Calculated properties

* Ni4Ag3In3 (P2/m): r2SCAN mass per unit volume 8.974 g cm⁻³, average nearest-neighbor distance ⟨d_NN⟩ 2.577 Å, a 5.230 Å, lattice parameter b 4.193 Å, unit cell dimension c 7.629 Å, interaxial angle β in the conventional cell 93.03 deg
* MnPtNi2 (P4/mmm): PBEsol+DMFT largest screened d-shell local moment in the paramagnetic phase 3.573 μ_B, maximum equal-time d-shell moment 3.734 μ_B
* Ag5PdAl (P1), pressurized to 12 GPa: optPBE-vdW N(E) within ~0.2 eV of E_F 0.292 states/eV per atom
* HfIrSi5 (P4/mmm): r2SCAN mean atomic volume 15 Å^3/atom
* RbNa2VO4 (I-42m), with the lattice vectors of KNa2VO4: HSE06 computed direct band gap 5.644 eV
* β-CoGa, (111)-plane biaxial strain: -1.5%: OFR2 mean atomic volume 11 Å^3/atom [measured: unstrained CoGa (Pm-3m): volume 11.98 Å³/atom (diffraction)]
* Hf3Pt (Pm-3n): TM computed band gap E_g 0.0 eV
* orthorhombic lanthanum tantalate, [100] axis strained uniaxially by -3%: PBEsol (remark: doubtful) conduction-band effective mass 1.27 m_0
* InAl5SbAs5 (P3m1), at 4 GPa: r2SCAN median energy of optical excitations 4.709 eV
* MgV2B6 (P6/mmm): GAM computed band gap E_g 0.0 eV
* PbHg2ZnTe4 (R3m): r2SCAN mean atomic volume 36 Å^3/atom
* Ba2PtFeZn6 (Fm-3m), at 8 GPa: PET-MAD-S 1.6 (machine-learned potential) mean atomic volume 20 Å^3/atom